TM predicts that Ti2MoVN4 [P3m1] (same cell size and shape as Cr2MoVN4) has a computed VBM–CBM gap of 0.00 eV.
PBEsol gives Mo7Cu [P4/mmm] a computed VBM–CBM gap of 0.00 eV.
MS0 predicts that K4BrCl3 [Imm2] has a computed VBM–CBM gap of 5.20 eV.
PBEsol predicts that nickel(II) orthosilicate spinel has a computed VBM–CBM gap of 0.84 eV.
HISS+SOC predicts that Li2CaI4 [Cmmm] has a computed VBM–CBM gap of 4.95 eV.
DD-r2SCANH predicts that Ag2ZnSiS2Se2 [Fmm2] has a computed VBM–CBM gap of 1.91 eV.
r2SCAN gives ZnCdSn3O8 [Cm] a computed VBM–CBM gap of 1.91 eV.
r2SCAN gives silver gallium oxide (AgGaO2) [I-42d] (-1.2% [110] uniaxial strain) a computed VBM–CBM gap of 0.44 eV. When unstrained AgGaO2 (3-layer polytype, R-3m) is measured, the band gap is 2.5 eV (powder, diffuse reflectance).
evGW0@PBEsol gives KMgP [P4/nmm] a computed VBM–CBM gap of 2.77 eV.
QSGW predicts that Na5CuO2Te [P4/mmm] has a computed VBM–CBM gap of 4.06 eV.
HSE06 predicts that InScO3 [P63/mmc] (on the lattice of InGaO3) has a computed VBM–CBM gap of 4.63 eV.
mBJ gives BaMgO2 [P4/nmm] a computed VBM–CBM gap of 4.11 eV.
PBEsol predicts that ZrPtGa5 [P4/mmm] has a computed VBM–CBM gap of 0.00 eV.
PBE0 predicts that Ba2CrSbO6 [Fm-3m] (biaxially strained by +0.75% in the (111) plane) has a computed VBM–CBM gap of 3.48 eV.
PBE0 gives ZnGeN2 [I-42d] (+1% biaxial strain in the (001) plane) a computed VBM–CBM gap of 3.59 eV. In the lab, unstrained ZnGeN2 (orthorhombic, Pna21) shows a band gap of 3.3 eV (direct).
vdW-DF-cx+U+SOC gives FrMnBr2Cl [Cmcm] (remark: not the ground state) a computed VBM–CBM gap of 3.16 eV.
vdW-DF gives TeSe2 [C2] a computed VBM–CBM gap of 0.71 eV.
optB88-vdW predicts that CsLaTl2I6 [R3] (same cell size and shape as RbLaTl2I6) has a computed VBM–CBM gap of 2.72 eV.
M11-L predicts that chalcopyrite ZnSiAs2 [I-42d] (at 0.5 GPa) has a computed VBM–CBM gap of 1.76 eV. In the lab, ZnSiAs2 (chalcopyrite, I-42d) at ambient pressure shows a band gap of 1.7 eV (300 K, direct).
HISS predicts that CoAuAgIn2 [P3m1] (remark: doubtful: the cell isn't fully relaxed) has a computed VBM–CBM gap of 0.00 eV.
PBEsol gives BaRuF6 [R-3m] a computed VBM–CBM gap of 0.00 eV.
HSE12 predicts that TiRuRhGe [F-43m] has a computed VBM–CBM gap of 0.00 eV.
r2SCAN predicts that PtPd4Bi [C2/m] has a computed VBM–CBM gap of 0.00 eV.
HSE06 gives NbRuSi2 [P4/nmm] a computed VBM–CBM gap of 0.00 eV.
TM predicts that Hf2RuRh [Fm-3m] has a computed VBM–CBM gap of 0.00 eV.
HSE03+SOC gives CaTl2Te4 [Cccm] a computed VBM–CBM gap of 0.28 eV.
GLLB-SC predicts that MgCd3SeTe2S [Pm] has a computed VBM–CBM gap of 1.11 eV.
M08-HX predicts that K2MgZnF6 [Fm-3m] has a computed VBM–CBM gap of 12.13 eV.
PBEsol+DMFT predicts that LuCo [P2_1/m] has a computed VBM–CBM gap of 0.00 eV.
HSE06 predicts that ZrNbAs [I4/mmm] (biaxially strained by +0.8% in the (001) plane) has a computed VBM–CBM gap of 0.00 eV.
HSE06 predicts that CsCl-type LiPd [Pm-3m] (biaxially strained by +3% in the (111) plane) has a computed VBM–CBM gap of 0.00 eV.
HSE06 gives InAl3As3Sb [P3m1] a computed VBM–CBM gap of 1.08 eV.